We ran rigid-ion Morse (force field) on Ni3CoO4 in P2/m, #10 (+0.75% [100] uniaxial strain) and found that its volume per atom is 9.3 A^3/atom.
We ran DFT (r2SCAN) on Ru2Mo2CP3 in P3m1, #156 (biaxial ε∥ = +1.5%, (0001) plane) and found that its volume per atom is 13.4 A^3/atom.
We ran DFT (r2SCAN) on K3TaO8 in I-42m (-1.5% biaxial strain in the (001) plane) and found that its volume per atom is 14.7 A^3/atom.
We ran DFT (r2SCAN) on cubic SnTe and found that its volume per atom is 32.3 A^3/atom. As measured, SnTe (Fm-3m) has a volume of 31.11 Å³/atom (diffraction).
When rhombohedral Al4C3 in R-3m (+1% uniaxial strain along [0001]) is calculated with DFT (PBE), the volume per atom is 11.8 A^3/atom. In the lab, unstrained Al4C3 (R-3m) shows a volume of 11.42 Å³/atom (diffraction).
When γ-InSe (+0.75% [11-20] uniaxial strain) is calculated with PBE+D3(BJ), the volume per atom is 29.4 A^3/atom.
When Al8YRb in C2/m, #12 is calculated with PET-OMAD-S (machine-learned potential), the volume per atom is 21.3 A^3/atom.
We ran DFT (PBE) on Pd in Fm-3m and found that its volume per atom is 15.3 A^3/atom. Measurements on it find a volume of 14.75 Å³/atom (diffraction).
We ran DFT (PBE) on IrFePrSi2 in P4/nmm, #129 and found that its volume per atom is 16.7 A^3/atom.
We ran DFT-LDA on rock-salt HfC and found that its volume per atom is 12.0 A^3/atom.
When Zr2CN in P4/mmm, #123 is calculated with DFT (r2SCAN), the volume per atom is 12.6 A^3/atom.
We ran MACE-MPA-0 (machine-learned potential) on Nb2ZrHfSe8 in P2/m, #10 and found that its volume per atom is 22.1 A^3/atom.
We ran PBE+SOC on SnIn5 in R32, #155 (biaxial ε∥ = +2%, (0001) plane) and found that its volume per atom is 28.2 A^3/atom.
We ran PET-OMat-S (machine-learned potential) on NiPtW2 in Pmmm, #47 and found that its volume per atom is 14.6 A^3/atom.
We ran r2SCAN+D3(BJ) on Nb2TaTiN4 in P3m1, #156 (biaxial ε∥ = +3%, (0001) plane) and found that its volume per atom is 10.7 A^3/atom.
When SrPbZr2O6 in Pmm2 (+0.8% biaxial strain in the (010) plane) is calculated with MACE-MPA-0 (machine-learned potential), the volume per atom is 15.2 A^3/atom.
We ran DFT-LDA on HgY in Pm-3m, #221 and found that its volume per atom is 23.6 A^3/atom. When HgY (Pm-3m) is measured, the volume is 24.92 Å³/atom (diffraction).
We ran PET-OMAD-S (machine-learned potential) on Ga4ZnCdO8 in F-43m, #216 and found that its volume per atom is 11.0 A^3/atom.
We ran DFT (PBE) on cubic V3Si and found that its volume per atom is 13.0 A^3/atom. As measured, it has a volume of 13.30 Å³/atom (diffraction).
When ordered Mg0.5Zn0.5O in Pmmn, #59 is calculated with DFT (r2SCAN), the volume per atom is 9.5 A^3/atom.
When Ti2ZnNiO6 in R3, #146 (-2% [1-100] uniaxial strain) is calculated with rigid-ion Morse (force field), the volume per atom is 10.3 A^3/atom.
When antifluorite Li2Se is calculated with PBE+D3, the volume per atom is 17.0 A^3/atom. When it is measured, the volume is 18.05 Å³/atom (diffraction).
We ran EAM (force field) on Al7Ni in P-6m2, #187 (biaxial ε∥ = +0.75%, (0001) plane) and found that its volume per atom is 15.7 A^3/atom.
When orthorhombic ZnGeN2 in Pna21, #33 is calculated with DFT (PBEsol), the volume per atom is 11.3 A^3/atom. Measurements on it find a volume of 11.40 Å³/atom (diffraction).
When TaCrC2 in R-3m, #166 (treated as non-magnetic) is calculated with DFT (PBEsol), the volume per atom is 9.6 A^3/atom.
When Pb2ZrHfO6 in P4/mmm is calculated with DFT (r2SCAN), the volume per atom is 14.1 A^3/atom.
When CuRh2Se4 in Fd-3m (at 20 GPa) is calculated with PET-OMAD-S (machine-learned potential), the volume per atom is 16.6 A^3/atom.
When Ga2InNi6Mn3 in P-3m1, #164 (biaxial ε∥ = -2.4%, (0001) plane) is calculated with DFT (PBE), the volume per atom is 12.5 A^3/atom.
We ran PET-OMat-S (machine-learned potential) on B20 CoSi in P213, #198 and found that its volume per atom is 10.9 A^3/atom.
When CuPt-ordered Ga0.5Al0.5As in R3m, #160 (-3% [1-100] uniaxial strain) is calculated with PBE+D3(BJ), the volume per atom is 22.5 A^3/atom.
When wurtzite GaP in P63mc, #186 (-2.4% [0001] uniaxial strain) is calculated with DFT (r2SCAN), the volume per atom is 20.2 A^3/atom. In experiments on unstrained GaP (F-43m), the volume is 20.24 Å³/atom (diffraction).
We ran PBE+rVV10L on BiSe in P63/mmc, #194 and found that its volume per atom is 27.6 A^3/atom. As measured, BiSe (Fm-3m) has a volume of 26.87 Å³/atom (diffraction).